{"formula": "Ba1 O6 P2", "sg": "C2/c, #15", "xc": "SevenNet-0 (machine-learned potential)", "remark": "without LO-TO splitting", "ω_max(Γ) [cm⁻¹]": 1144}
{"formula": "Ni7Cu2 intermetallic", "sg": "C2/m, #12", "xc": "DFT (r2SCAN)", "density of electronic states g(E) within roughly 0.2 eV on either side of the Fermi level [states/eV per atom]": 1.080, "spin polarization near EF [%]": -71.69, "largest single-site spin moment (m_max) [μ_B]": 0.712}
{"formula": "titanium chromium aluminum carbide (TiCr2AlC2)", "sg": "P6_3/mmc, #194", "xc": "PBEsol+DMFT", "highest long-lived on-site d-electron moment in the paramagnetic (PM) phase [μ_B]": 0.565, "highest instantaneous on-site magnetic moment of the d electrons [μ_B]": 1.984, "ratio of the quasiparticle effective mass to the band mass": 1.542}
{"formula": "CoFe7 intermetallic", "sg": "Fm-3m, #225", "xc": "PET-OMat-S (machine-learned potential)", "V/N [A^3/atom]": 10.6}
{"formula": "fcc Ir", "sg": "Fm-3m", "xc": "MACE-MPA-0 (machine-learned potential)", "G_VRH [GPa]": 227.7, "Young's modulus E in the Hill approximation [GPa]": 584.0, "C11 [GPa]": 706.2, "C12 [GPa]": 317.5, "C44 [GPa]": 253.2, "νH": 0.282, "observed": "shear modulus 210 GPa (fcc, 298 K, annealed), Young's modulus 517 GPa, C11 580 GPa (single crystal, 300 K), C12 242 GPa (single crystal, 300 K), C44 256 GPa (fcc, 298 K), Poisson's ratio 0.26"}
{"formula": "C2H6Hg", "sg": "P21/c", "xc": "HLE17", "remark": "doubtful", "direction-averaged hole mass mh (harmonic mean) [m_0]": 3.265}
{"formula": "As2 O7 Zn2", "sg": "P-1, #2", "xc": "DFT-PBEsol", "effective mass of electrons [m_0]": 0.29}
{"formula": "SnHg2Zn3S6", "sg": "C2", "xc": "hybrid DFT (HSE06)", "calculated bandgap energy [eV]": 0.00}
{"formula": "RbIn2GaI4", "sg": "P2/m", "xc": "DFT-PBEsol", "enthalpy of formation [eV per atom]": -0.76}
{"formula": "calcium tin chloride (CaSnCl6)", "sg": "R-3, #148", "xc": "PET-OMat-S (machine-learned potential)", "compression modulus [GPa]": 16}
{"formula": "F2 Mo1 O1 Tl1", "sg": "Imma, #74", "case": "atomic ordering with C2/m symmetry", "xc": "DFT-PBEsol", "calculated bandgap energy [eV]": 0.00}
{"formula": "chalcopyrite MgGeAs2", "xc": "DFT (r2SCAN)", "ρ [g/cm^3]": 4.156, "nearest-neighbor distance averaged over all atoms [Å]": 2.482, "a-axis length [Å]": 5.959, "c lattice constant [Å]": 11.11, "average distance from the Mg site to its 4 nearest neighbors [Å]": 2.613}
{"formula": "NbV3 intermetallic", "sg": "P4/nmm, #129", "xc": "AM05", "V/N [A^3/atom]": 14.2}
{"formula": "scandium indium tungsten oxide (Sc3In3WO12)", "sg": "R3, #146", "xc": "OFR2", "direction-averaged hole mass mh (harmonic mean) [m_0]": 2.004}
{"formula": "MnNi6Ga intermetallic", "sg": "P-6m2, #187", "xc": "DFT (r2SCAN)", "enthalpy of formation [eV per atom]": -0.20}
{"formula": "CoNi2Ga intermetallic", "sg": "P4/mmm, #123", "xc": "SevenNet-l3i5 (machine-learned potential)", "softest optical mode frequency at q = 0 (negative if unstable) [cm⁻¹]": 144.2}
{"formula": "In3AlNSb3", "sg": "P3m1", "case": "on the lattice of In3AlNAs3", "xc": "DFT-PBEsol", "density of electronic states g(E) within roughly 0.2 eV on either side of the Fermi level [states/eV per atom]": 0.182}
{"formula": "C2 In1 Si1 Zr4", "sg": "P-6m2, #187", "xc": "DFT-PBEsol", "V/N [A^3/atom]": 16.9}
{"formula": "CaSn2Te3", "sg": "P-3m1", "xc": "BEEF-vdW", "C13 [GPa]": 26.25, "C33 [GPa]": 57.13, "C44 [GPa]": 32.61, "νH": 0.240, "longitudinal sound velocity vl (polycrystalline) [km s⁻¹]": 3.529, "transverse sound velocity vt of the polycrystalline aggregate [km s⁻¹]": 2.064}
{"formula": "Bi1 Br2 Ca8 P1 Te4", "sg": "C222, #21", "xc": "DFT-PBEsol", "effective mass of electrons [m_0]": 0.31}
{"formula": "Y4In2O", "sg": "P21/m", "case": "+1% biaxial strain in the (001) plane", "xc": "DFT-PBEsol", "density of electronic states g(E) within roughly 0.4 eV on either side of the Fermi level [states/eV per atom]": 0.698, "energy difference ΔE with respect to the unstrained lattice [meV atom⁻¹]": 1.194, "half-trace of the in-plane stress tensor (compression negative) [GPa]": 0.765}
{"formula": "scandium oxide (ScO2)", "sg": "P4_2/mnm, #136", "xc": "DFT (r2SCAN)", "density of electronic states g(E) within roughly 0.2 eV on either side of the Fermi level [states/eV per atom]": 1.306, "energy difference ΔE with respect to the C2/m phase [meV atom⁻¹]": 474.8}
{"formula": "Ge1 Si5", "sg": "C222, #21", "case": "+3% (001) biaxial strain", "xc": "GFN1-xTB (tight binding)", "V/N [A^3/atom]": 23.1}
{"formula": "CaIn2Bi intermetallic", "sg": "P4/mmm, #123", "xc": "WC", "remark": "doubtful", "mean Fermi velocity ⟨vF⟩ [10⁵ m/s]": 7.503}
{"formula": "Mg2YSbO6", "sg": "R3", "xc": "DFT (r2SCAN)", "remark": "doubtful", "direction-averaged hole mass mh (harmonic mean) [m_0]": 3.756}
{"formula": "B4 N3 P1", "sg": "Amm2, #38", "xc": "r²SCAN0", "calculated bandgap energy [eV]": 2.24}
{"formula": "zirconium niobium germanide (Zr2Nb2Ge3)", "sg": "C2/m, #12", "case": "+0.75% (001) biaxial strain", "xc": "SevenNet-0 (machine-learned potential)", "V/N [A^3/atom]": 18.6}
{"formula": "tetragonal PdS", "case": "under uniaxial strain of +1.2% in the [100] direction", "xc": "DFT-PBEsol", "energy difference ΔE with respect to the unstrained lattice [meV atom⁻¹]": 0.679, "stress along the uniaxial loading direction (positive for tension) [GPa]": 1.127}
{"formula": "ordered Mg0.375Hg0.125Zn0.5Se", "sg": "P3m1, #156", "case": "-2% (0001) biaxial strain", "xc": "hybrid DFT (HSE06)", "calculated direct band gap [eV]": 1.498, "energy difference ΔE with respect to the unstrained lattice [meV atom⁻¹]": 6.822, "half-trace of the in-plane stress tensor (compression negative) [GPa]": -2.135}
{"formula": "AgIn6Bi intermetallic", "sg": "P4/mmm, #123", "xc": "MACE-MPA-0 (machine-learned potential)", "remark": "doubtful: it relaxed to a cell whose proportions differ from the given one's by over 8%", "C44 [GPa]": 5.36, "νH": 0.448}
{"formula": "Co4AuGa5 intermetallic", "sg": "P4/mmm, #123", "xc": "DFT (r2SCAN)", "density of electronic states g(E) within roughly 0.2 eV on either side of the Fermi level [states/eV per atom]": 0.401, "spin polarization near EF [%]": 23.06, "largest single-site spin moment (m_max) [μ_B]": 0.715}
{"formula": "C2 O4 P4 Se3", "sg": "C2/c, #15", "xc": "r²SCANh", "calculated bandgap energy [eV]": 1.40}